We ran PBEsol on the MgMnPd<sub>6</sub> (100) surface in I4mm (film 9.7 angstroms in thickness) and found that its magnetic moment per atom is 0.6 μB per atom. When Ag<sub>5</sub>Pd<sub>3</sub> in C2/m is calculated with EAM (force field), the Voigt–Reuss–Hill shear modulus is 36.75 GPa, the isotropic Young's modulus in the Voigt–Reuss–Hill (VRH) scheme is 100.3 GPa, the maximum phonon frequency at Γ (simulation cell) is 190.1 cm⁻¹, the ΔE<sub>mix</sub> vs. P63/mmc Ag and P63/mmc Pd is 66.97 meV/atom, the ν<sub>H</sub> is 0.364 and the longitudinal sound velocity v<sub>l</sub> (polycrystalline) is 3.939 km/s. When Sr2FeRuO6 in Fm-3m is calculated with r2SCAN, the Voigt–Reuss–Hill shear modulus is 93.58 GPa, the isotropic Young's modulus in the Voigt–Reuss–Hill (VRH) scheme is 237.3 GPa, the largest local spin magnetic moment μ<sub>spin</sub> is 3.978 μB, the mixing enthalpy with respect to Pm-3m SrFeO<sub>3</sub> and Pm-3m SrRuO<sub>3</sub> is -48.96 meV/atom, the ν<sub>H</sub> is 0.268 and the longitudinal sound velocity v<sub>l</sub> (polycrystalline) is 7.100 km/s. When the Ge<sub>2</sub>Sb<sub>2</sub>SeTe<sub>4</sub> (010) surface in Cm (film 8.9 angstroms in thickness) is calculated with HSEsol, the calculated lowest direct bandgap is 0.525 eV. When Ge2Sb2SeTe4 (alloy, R-3m) is measured, the band gap is 0.59 eV (film, FTIR reflectance and ellipsometry).